Calculations on ThOSe in No. 129 (temperature: 300) with self-consistent phonons (a learned potential corrected by PBEsol, on DFT's structure as the potential relaxed it when warm) yield a lowest static frequency in the superlattice at 300 K by SCPH in a potential corrected to PBEsol of 46 cm⁻¹, a static frequency of the softest mode that doubles the cell at 300 K by SCPH in a potential corrected to PBEsol of 46 cm⁻¹, a static frequency of the lowest optical mode at Γ at 300 K by SCPH in a potential corrected to PBEsol of 89 cm⁻¹, an anharmonicity σ at 300 K by SCPH in a potential corrected to PBEsol of 0.20, a volume at 300 K by SCPH in a potential corrected to PBEsol of 18.78 Å³ per atom and a vibrational free energy at 300 K by SCPH in a potential corrected to PBEsol of -8.2 meV per atom. As measured, it has a volume of 19.10 Å³/atom (diffraction). With self-consistent phonons (a learned potential corrected by PBEsol, on DFT's structure as the potential relaxed it when warm), we obtain for NaPd2In in No. 139 (temperature: 300) a lowest static frequency in the superlattice at 300 K by SCPH in a potential corrected to PBEsol of 32 cm⁻¹, a static frequency of the softest mode that doubles the cell at 300 K by SCPH in a potential corrected to PBEsol of 32 cm⁻¹, a static frequency of the lowest optical mode at Γ at 300 K by SCPH in a potential corrected to PBEsol of 105 cm⁻¹, an anharmonicity σ at 300 K by SCPH in a potential corrected to PBEsol of 0.25, a volume at 300 K by SCPH in a potential corrected to PBEsol of 17.01 Å³ per atom and a vibrational free energy at 300 K by SCPH in a potential corrected to PBEsol of -35.7 meV per atom. With self-consistent phonons (a learned potential corrected by PBEsol, on DFT's structure as the potential relaxed it when warm), we obtain for Na3As in No. 225 (temperature: 300) a lowest static frequency in the superlattice at 300 K by SCPH in a potential corrected to PBEsol of 25 cm⁻¹, a static frequency of the softest mode that doubles the cell at 300 K by SCPH in a potential corrected to PBEsol of 25 cm⁻¹, a static frequency of the lowest optical mode at Γ at 300 K by SCPH in a potential corrected to PBEsol of 92 cm⁻¹, a static frequency of the lowest optical mode at Γ, if it's polar, at 300 K by SCPH in a potential corrected to PBEsol of 92 cm⁻¹, an anharmonicity σ at 300 K by SCPH as relaxed by a learned potential corrected to PBEsol of 0.37 and a volume at 300 K by SCPH in a potential corrected to PBEsol of 23.14 Å³ per atom. Experiment gives Na3As (P63/mmc) a volume of 25.17 Å³/atom (diffraction). With self-consistent phonons (a learned potential corrected by PBEsol, on DFT's structure as the potential relaxed it when warm), we obtain for Na3SbSeS3 in R3m (temperature: 300) a lowest static frequency in the superlattice at 300 K by SCPH in a potential corrected to PBEsol of -19 cm⁻¹, a static frequency of the softest mode that doubles the cell at 300 K by SCPH in a potential corrected to PBEsol of -19 cm⁻¹, a static frequency of the lowest optical mode at Γ at 300 K by SCPH in a potential corrected to PBEsol of 55 cm⁻¹, a static frequency of the lowest optical mode at Γ, if it's polar, at 300 K by SCPH in a potential corrected to PBEsol of 55 cm⁻¹, an anharmonicity σ at 300 K by SCPH in a potential corrected to PBEsol of 0.28 and a volume at 300 K by SCPH in a potential corrected to PBEsol of 24.06 Å³ per atom.